When Li₃Cl₂F in I4/mmm is calculated with GGA-PBEsol, the volume is 14.2 Å³ per atom. When SrInSi₂ in P4/mmm (at p = 0.5 GPa) is calculated with revPBE, the volume is 23.3 Å³ per atom. We ran revPBE on Ga₃NP₂ in P3m1 and found that its volume is 18.5 Å³ per atom. When Co3PdTe4 in P2/m (-1.2% biaxial strain in the (100) plane) is calculated with GGA-PBE (remark: doubtful), the volume is 18.5 Å³ per atom. We ran r²SCAN on TaSi₃C₄ in P3m1 (+3% [112̄0] uniaxial strain) and found that its volume is 11.5 Å³ per atom. When κ-Fe3AlC in Pm-3m is calculated with PET-OMat-S (machine-learned potential), the volume is 10.4 Å³ per atom. When Al₄P₃As in Pm (-1.5% equibiaxial strain in (100)) is calculated with GFN1-xTB (tight binding), the volume is 21.0 Å³ per atom. When Ruddlesden-Popper Sr2SnO4 in I4/mmm (+2.4% biaxial strain in the (100) plane) is calculated with GGA-PBE, the volume is 16.2 Å³ per atom. We ran SevenNet-l3i5 (machine-learned potential) on TaNbCN in Pm and found that its volume is 11.4 Å³ per atom. Measurements on LaScO3 (Pnma) find a volume of 13.31 Å³/atom (diffraction). We ran GGA-PBE on lanthanum scandate (LaScO₃) in P3m1 and found that its volume is 14.2 Å³ per atom. When SnPbZrNbO₆ in Imm2 is calculated with SevenNet-l3i5 (machine-learned potential), the volume is 14.6 Å³ per atom. When Pd4GeSi in Pmmn is calculated with GGA-PBE, the volume is 14.9 Å³ per atom. Measurements on Li8PbO6 (R-3) find a volume of 9.24 Å³/atom (diffraction). We ran MACE-MPA-0 (machine-learned potential) on octalithium plumbate (Li₈PbO₆) in R3̄ and found that its volume is 9.6 Å³ per atom. We ran MACE-MPA-0+D3(BJ) (machine-learned potential) on HfPtS₂Se₂ in P3m1 (-1% [11̄00] uniaxial strain) and found that its volume is 21.3 Å³ per atom. In the lab, unstrained PbO (P4/nmm) shows a volume of 19.88 Å³/atom (300 K, diffraction). We ran LDA on α-PbO in P4/nmm (+1.5% biaxial strain in the (001) plane) and found that its volume is 19.0 Å³ per atom. We ran PBE+U on RbNi₂F₅ in Imma and found that its volume is 15.4 Å³ per atom.